At the MEAM (force field) level, MgY (P-6m2) shows a θ_D^el of 272.8 K.
According to DFT-LDA, Te (Pm-3m) (+2.25% shear strain between [100] and [001]) has a mean nearest-neighbor separation of 3.131 angstrom, a d_min(Te–first shell) of 3.131 angstrom and a longest center-to-vertex distance in the Te coordination polyhedron of 3.131 angstrom.
At the DFT-LDA level, AuBiBr4 (Cmmm) shows an effective mass of electrons of 0.32 m_0.
In experiments on CoGa (Pm-3m), the formation enthalpy is -71 kJ/mol (B2). According to DFT-LDA, B2 CoGa (remark: doubtful: it includes the strain energy of another functional's geometry) has an enthalpy of formation of -0.31 eV/atom.
At the DFT (PBEsol) level, CSi7 (R3) shows a volume of 15.6 Å^3/atom.
According to PET-OMAD-S (machine-learned potential), MgCdTe2 (P4/mmm) (-1% uniaxial strain along [001]) has a lowest zone-center optical phonon frequency (negative if imaginary) of 23.46 cm-1.
Measurements on unstrained RbBr (Fm-3m) find a volume of 40.65 Å³/atom (diffraction). According to DFT-LDA, rock-salt rubidium bromide (Fm-3m) (-1.5% biaxial strain in the (110) plane) has a volume of 37.1 Å^3/atom.
At the PBE+D2 level, VCl2 (C2/m) shows a magnetic moment of 0.00 Bohr magnetons per atom.